DFT results

Zn2CdHgTe2Se2 [C2, no. 5]
functional: r2SCAN
V/N: 28.7 Å³ per atom

Mg2La3Pt2AuIn [Amm2], (010) surface, 19.7 Å film
functional: r2SCAN
avg. NN distance rNN: 2.897 Å
geometric slab thickness excluding atomic radii: 18.68 Å
shortest interatomic distance: 2.765 Å

BGe5N8 [P1, no. 1], two solute atoms far from each other
functional: r2SCAN
lattice parameter a: 5.792 Å
lattice parameter b: 7.964 Å
c-axis lattice parameter: 8.007 Å
d_min(B–B): 4.446 Å

Rb2VF2Br4 [I4/mmm, no. 139], (101) surface plane, 11.6 Å thick layer
functional: LDA+U
ionisation energy: 6.41 eV

TiRu3Al2 [P-3m1]
functional: r2SCAN
lattice parameter a: 4.276 Å
c-axis lattice parameter: 5.179 Å
density: 8.203 g/cm³
avg. NN distance rNN: 2.584 Å
shortest interatomic distance: 2.581 Å

Sr3Ni3Ga4 [R3m]
functional: r2SCAN+rVV10
near-Fermi-level density of states (DOS, window half-width ≈ 0.2 eV): 0.319 states/eV per atom

güggenite (MgCu2O3)
functional: HSE06
calculated VBM–CBM gap: 0.00 eV
experiment: band gap 1.0 eV

V3Mo4 [R-3, no. 148], neutral Mo-on-vanadium antisite (Mo_V), cell size N_atoms = 28
functional: PBEsol
near-Fermi-level density of states (DOS, window half-width ≈ 0.4 eV): 0.667 states/eV per atom